Within PBEsol, willemite-II Si3N4 (I-43d) is found to have a calculated bandgap energy of 3.95 eV. As measured, Si3N4 (γ, spinel, Fd-3m) has a band gap of 5.05 eV.
Within PET-OMat-S (machine-learned potential), cubic Na3SbO4 (P-43n, No. 218) (-2% biaxial strain in the (111) plane) is found to have a mean atomic volume of 15.5 Å3/atom. In the lab, unstrained Na3SbO4 (P2/c) shows a volume of 12.21 Å³/atom (diffraction).
Within LAK, orthorhombic EuIn2Al2 (Imm2, No. 44) (remark: doubtful) is found to have an average DOS within approximately ±0.2 eV of the Fermi level of 0.284 states/eV per atom and a spin polarization near the Fermi level of 23.38 %.
rutile HfO2 (P42/mnm) (+1.2% biaxial strain in the (001) plane) was studied in LDA, where its calculated minimum vertical band gap equals 3.755 eV. Experiment gives unstrained HfO2 (monoclinic, P21/c) a smallest direct gap of 5.61 eV (powder, 300 K, diffuse reflectance).
tetragonal In2ClBr (P4/mmm, No. 123) was studied in MACE-MPA-0 (machine-learned potential), where its E_f equals -0.81 eV/atom.
Sc2GaAl2N5 (R3m) (on the lattice of In2GaAl2N5) was studied in LDA, where its electron effective mass equals 1.28 m0.
orthorhombic Eu2SmAl (Imma, No. 74) was studied in PBE+U, where its lattice constant a equals 7.049 angstrom, its unit-cell parameter b equals 10.26 angstrom and its lattice constant c equals 7.358 angstrom.
Within PBE, monoclinic CoNiO2 (P2/m, No. 10) (-3% biaxial strain in the (010) plane) (remark: doubtful: the run may have ended in a false, metastable or unconverged electronic or spin state) is found to have an average DOS within approximately ±0.4 eV of the Fermi level of 0.885 states/eV per atom, a maximum local spin moment of 2.403 μB and a strain energy of 14.98 meV per atom.
cubic MoV2 (Fd-3m, No. 227) was studied in PBE, where its density equals 7.634 g/cm³, its average nearest-neighbor distance ⟨d_NN⟩ equals 2.620 angstrom, its lattice constant a equals 7.009 angstrom and its average nearest-neighbor distance at the 16-coordinate Mo site equals 2.938 angstrom.
one-dimensional long-period superstructure PdCu3 (P4/mmm, No. 123) was studied in MEAM (force field), where its mean atomic volume equals 12.0 Å3/atom. In the lab, PdCu3 (P4mm) shows a volume of 12.61 Å³/atom (diffraction).
Within GW (G0W0 from PBE), β-GaS (P6_3/mmc, No. 194) is found to have a calculated minimum vertical band gap of 2.688 eV. In experiments on it, the smallest direct gap is 3.05 eV (hexagonal).
Within PBE, monoclinic Mg3Al2N4 (C2/c, No. 15) (+3% uniaxial strain along [001]) is found to have a longest Al–neighbour distance in the first coordination sphere of 1.944 angstrom and a mean transverse strain ε_trans of -0.734 %.